First-principles data

## ReB2-type RuB2 (#194), uniaxially strained by +1% along [0001]
r2SCAN results
lattice constant a: 2.904 Å
lattice constant c: 7.318 Å
density: 7.622 g/cm³
mean distance to the nearest neighbour: 1.965 Å
shortest distance from Ru to its first shell of neighbours: 2.211 Å
longest distance from Ru to its first shell of neighbours: 2.216 Å
experiment: unstrained RuB2 (Pmmn): density = 7.567 g/cm³ (X-ray)

## TaTi2Si3C6 (P3m1)
r2SCAN results
lattice constant a: 3.197 Å
lattice constant c: 16.10 Å
density: 5.047 g/cm³
mean distance to the nearest neighbour: 1.950 Å

## Ba6InGaO10 (#121), +3% equibiaxial strain in (001)
r2SCAN results
lattice constant a: 7.460 Å
lattice constant c: 11.86 Å
density: 5.879 g/cm³
mean distance to the nearest neighbour: 2.274 Å
shortest distance from In to its first shell of neighbours: 2.030 Å
longest distance from In to its first shell of neighbours: 2.030 Å

## La2Au2Zn4InGa (#21)
PBEsol results
remark: doubtful: the k-mesh, or the interpolation on it, may be too coarse
lattice constant a: 6.127 Å
lattice constant c: 6.146 Å

## In4N2PAs (#121)
r2SCAN results
lattice constant a: 5.507 Å
lattice constant c: 10.95 Å
density: 5.931 g/cm³
mean distance to the nearest neighbour: 2.317 Å

## CaTl2I4 (#12), uniaxially strained by -3.6% along [010]
PBEsol results
lattice constant a: 15.68 Å
lattice constant b: 4.422 Å
density: 5.548 g/cm³
mean distance to the nearest neighbour: 3.164 Å
shortest distance from I to its first shell of neighbours: 3.088 Å
longest distance from I to its first shell of neighbours: 3.372 Å

## Zn2SiO4 (#121), uniaxially strained by +0.5% along [001]
r2SCAN results
lattice constant a: 4.726 Å
lattice constant c: 7.739 Å
density: 4.282 g/cm³
mean distance to the nearest neighbour: 1.730 Å
shortest distance from Zn to its first shell of neighbours: 1.974 Å
longest distance from Zn to its first shell of neighbours: 1.974 Å
experiment: unstrained Zn2SiO4 (willemite, R-3): density = 4 g/cm³

## gamma-CuBr (#216), at p = 0.5 GPa
HSE06 results
lattice constant a: 5.718 Å
density: 5.097 g/cm³
mean distance to the nearest neighbour: 2.476 Å
shortest distance from Br to its first shell of neighbours: 2.476 Å
longest distance from Br to its first shell of neighbours: 2.476 Å
change in volume: -1.293 %
experiment: CuBr (sphalerite, F-43m) at ambient pressure: a = 5.691 Å (298 K); CuBr (γ, F-43m) at ambient pressure: density = 5.26 g/cm³ (X-ray density)

## TlInSe2 (#160)
r2SCAN results
lattice constant a: 4.033 Å
lattice constant c: 23.23 Å
density: 7.265 g/cm³
mean distance to the nearest neighbour: 2.908 Å
experiment: TlInSe2 (tetragonal, I4/mcm): density = 7.18 g/cm³ (single crystal, 293 K)

## VMoPt4 (#47)
r2SCAN results
lattice constant a: 2.736 Å
lattice constant b: 3.897 Å
lattice constant c: 8.310 Å
density: 17.38 g/cm³
mean distance to the nearest neighbour: 2.711 Å
mean distance from Mo to its 12 nearest neighbours: 2.757 Å

## Ca2LaTaO6 (R-3), -0.8% biaxial strain in the (0001) plane
r2SCAN results
lattice constant a: 5.879 Å
lattice constant c: 14.35 Å
density: 5.755 g/cm³
mean distance to the nearest neighbour: 2.097 Å
shortest distance from Ca to its first shell of neighbours: 2.294 Å
longest distance from Ca to its first shell of neighbours: 2.531 Å

## Cd6STe5 (C222)
r2SCAN results
lattice constant a: 6.450 Å
lattice constant b: 19.28 Å
lattice constant c: 6.446 Å
density: 5.570 g/cm³
mean distance to the nearest neighbour: 2.727 Å

## Bi4Se3O4 (#38), -1.2% equibiaxial strain in (010)
HSE06 results
lattice constant a: 8.243 Å
lattice constant b: 3.939 Å
lattice constant c: 13.15 Å
density: 8.844 g/cm³
mean distance to the nearest neighbour: 2.392 Å
shortest distance from O to its first shell of neighbours: 2.241 Å

## Sn2ZnO2Cl2 (#12)
r2SCAN+rVV10 results
lattice constant a: 11.71 Å
lattice constant b: 3.558 Å
lattice constant c: 7.838 Å
density: 4.992 g/cm³
mean distance to the nearest neighbour: 2.202 Å
β of the conventional cell: 124.3 °

## ScNi2P2 (P-3m1)
PBEsol results
lattice constant a: 3.683 Å
lattice constant c: 5.975 Å
density: 5.306 g/cm³
mean distance to the nearest neighbour: 2.297 Å

## YGaAl3N5 (#44)
r2SCAN results
lattice constant a: 3.229 Å
lattice constant b: 3.229 Å
lattice constant c: 22.91 Å
density: 4.304 g/cm³
mean distance to the nearest neighbour: 1.950 Å
shortest distance from Y to its first shell of neighbours: 2.205 Å

## Pb3Ge5 (#38), +2.25% equibiaxial strain in (010)
r2SCAN results
lattice constant a: 4.458 Å
lattice constant b: 8.411 Å
lattice constant c: 12.87 Å
density: 6.776 g/cm³
mean distance to the nearest neighbour: 2.615 Å
shortest distance from Pb to its first shell of neighbours: 2.716 Å

## Pt2AgAu (#10), +1% equibiaxial strain in (001)
r2SCAN results
lattice constant a: 4.910 Å
lattice constant b: 2.831 Å
lattice constant c: 4.966 Å
density: 17.69 g/cm³
mean distance to the nearest neighbour: 2.831 Å
shortest distance from Ag to its first shell of neighbours: 2.831 Å

## Cu2SiO3 (Cmc21), +1.6% biaxial strain in the (100) plane
rVV10 results
remark: doubtful
lattice constant a: 9.155 Å

## hexagonal InFeO3 (#194), at p = 12 GPa
r2SCAN results
remark: not the ground state
lattice constant a: 3.298 Å
lattice constant c: 11.90 Å
density: 6.475 g/cm³
mean distance to the nearest neighbour: 1.977 Å
shortest distance from Fe to its first shell of neighbours: 1.904 Å
longest distance from Fe to its first shell of neighbours: 1.959 Å
experiment: InFeO3 (P63/mmc) at ambient pressure: a = 3.326, c = 12.191 Å (298 K, synchrotron X-ray powder diffraction)

## Ag2S (#63)
PBEsol results
lattice constant a: 4.653 Å
lattice constant b: 6.933 Å
lattice constant c: 7.211 Å
density: 7.076 g/cm³
mean distance to the nearest neighbour: 2.418 Å
experiment: Ag2S (P21/c): density = 7.3 g/cm³ (293 to 298 K)

## LaAuSe2 (#58), -3% equibiaxial strain in (010)
HSE06 results
lattice constant a: 6.393 Å
lattice constant b: 7.887 Å
lattice constant c: 4.475 Å
density: 7.268 g/cm³
mean distance to the nearest neighbour: 2.581 Å
shortest distance from La to its first shell of neighbours: 3.010 Å

## Cu2ZnSnS4 (#82), uniaxially strained by -1.5% along [001]
r2SCAN results
lattice constant a: 5.445 Å
lattice constant c: 10.66 Å
density: 4.617 g/cm³
mean distance to the nearest neighbour: 2.320 Å
shortest distance from Cu to its first shell of neighbours: 2.297 Å
longest distance from Cu to its first shell of neighbours: 2.300 Å
experiment: unstrained Cu2ZnSnS4 (I-4): a = 5.432, c = 10.831 Å (295 K, neutron powder Rietveld refinement); unstrained Cu2ZnSnS4 (kesterite, I-4): density = 4.6 g/cm³ (X-ray density from cell and atomic weights, approximate)

## LaSc3O6 (R3)
r2SCAN results
lattice constant a: 5.540 Å
lattice constant c: 14.33 Å
density: 4.835 g/cm³
mean distance to the nearest neighbour: 2.097 Å